Within CHGNet 0.3.0 (machine-learned potential), tetragonal lithium chromium indium fluoride LiCr2InF8 in I422, tetragonal ((001) in-plane biaxial strain of +1.2%) is found to have a volume of 12.7 Å³/atom.

Within GGA-PBEsol, rhombohedral scandium magnesium oxide Sc2MgO4 in R3m, rhombohedral is found to have a volume of 12.1 Å³/atom.

cubic Ru-Pt-Ag-Al compound RuPtAgAl in F-43m, cubic was studied in PET-OMat-S (machine-learned potential), where its volume equals 15.1 Å³/atom.

Within GFN1-xTB (tight binding), NbWSe4 in P-3m1 is found to have a volume of 18.3 Å³/atom.

Within GGA-PBE, Be2TiGeO6 in R3 is found to have a volume of 9.9 Å³/atom.

Within GGA-PBE, LaYCo4P4 in C2/m (+1% biaxial strain in the (001) plane) is found to have a volume of 14.9 Å³/atom.

trigonal indium gallium aluminum telluride InGa5Al2Te8 in P3m1, trigonal was studied in PET-OMAD-S+D3(BJ) (machine-learned potential), where its volume equals 28.6 Å³/atom.

Within MACE-MPA-0 (machine-learned potential), trigonal HgCdSbCl in P3m1, trigonal is found to have a volume of 35.3 Å³/atom.

tetragonal ruthenium palladium silicide RuPdSi4 in P4/mmm, tetragonal was studied in PET-OMat-S (machine-learned potential), where its volume equals 15.7 Å³/atom.

tetragonal titanium niobium carbide TiNbC2 in P4/mmm, tetragonal was studied in LDA, where its volume equals 10.4 Å³/atom.

Pd5In3 in Pbam was studied in PET-OMat-S (machine-learned potential), where its volume equals 17.2 Å³/atom. As measured, Pd5In3 (Pbam) has a volume of 16.35 Å³/atom (diffraction).

Within MACE-MPA-0+D3(BJ) (machine-learned potential), hexagonal indium gallium selenide InGaSe2 in P-6m2, hexagonal is found to have a volume of 27.0 Å³/atom.

Within GGA-PBE, trigonal cesium silver chromium chloride Cs2AgCrCl6 in P-3m1, trigonal (uniaxial strain ε = -1% along [11-20]) is found to have a volume of 31.1 Å³/atom.

Within LDA, cubic Au-Sc-Pb compound AuScPb2 in Fm-3m, cubic is found to have a volume of 22.4 Å³/atom.

cubic cesium aluminum oxide CsAlO2 in Fd-3m, cubic was studied in GGA-PBE, where its volume equals 17.4 Å³/atom. In the lab, CsAlO2 (Fd-3m) shows a volume of 16.60 Å³/atom (diffraction).

monoclinic MoSSe in Cm, monoclinic (at a pressure of 1.5 GPa) was studied in PBE+D3(BJ), where its volume equals 18.0 Å³/atom.

half-Heusler CoTiSb in F-43m, cubic ((111) in-plane biaxial strain of -1.2%) was studied in GGA-PBE, where its volume equals 16.8 Å³/atom.

Within MACE-MPA-0 (machine-learned potential), tetragonal hafnium zirconium niobium oxide HfZr2NbO8 in I-4, tetragonal is found to have a volume of 11.5 Å³/atom.

trigonal Zn2Cd2S3Se in P3m1, trigonal was studied in GGA-PBEsol, where its volume equals 22.7 Å³/atom.

monoclinic Ag-In compound AgIn4 in C2/m, monoclinic was studied in PET-OMat-S (machine-learned potential), where its volume equals 25.2 Å³/atom.

orthorhombic Ta-Ti-Al compound TaTi2Al6 in C222, orthorhombic (at a pressure of 10 GPa) was studied in EAM (force field), where its volume equals 16.0 Å³/atom.

Within LDA, hexagonal Pd-Cu-Al compound Pd2CuAl in P-6m2, hexagonal (at a pressure of 4 GPa) is found to have a volume of 13.1 Å³/atom.

Within PET-OMat-S (machine-learned potential), monoclinic indium gallium yttrium nitride In2GaYN4 in Cm, monoclinic is found to have a volume of 15.5 Å³/atom.

SbCoS3 in P4mm was studied in GGA-PBEsol, where its volume equals 18.6 Å³/atom.